DFT results

We ran r²SCAN + spin-orbit coupling on MgSnN$_{2}$ [I$\bar{4}$2d, tetragonal] and found that its r2SCAN gap with the coupling is 1.50 eV. In experiments on MgSnN2 (alloy, Fm-3m), the band gap is 2.3 eV.
When C7H3N3O4 [Pbcn] is calculated with r²SCAN + spin-orbit coupling, the r2SCAN gap with the coupling is 2.58 eV.
We ran r²SCAN + spin-orbit coupling on C13H10ClI2N [C2/c] and found that its r2SCAN gap with the coupling is 1.34 eV.
We ran r²SCAN + spin-orbit coupling on TlH$_{2}$Cl$_{3}$ [C2/c, monoclinic] and found that its r2SCAN gap with the coupling is 4.47 eV.
We ran r²SCAN + spin-orbit coupling on C$_{7}$H$_{4}$N$_{2}$O$_{2}$ [P2$_{1}$2$_{1}$2$_{1}$, orthorhombic] and found that its r2SCAN gap with the coupling is 2.97 eV.
We ran r²SCAN + spin-orbit coupling on La$_{2}$GeO$_{2}$S$_{3}$ [Pnma, orthorhombic] and found that its r2SCAN gap with the coupling is 2.71 eV.
When alpha-Ge is calculated with r²SCAN + spin-orbit coupling, the r2SCAN gap with the coupling is 0.28 eV.
When Na2Sn2Ge2O7 [P-3] is calculated with r²SCAN + spin-orbit coupling, the r2SCAN gap with the coupling is 2.30 eV.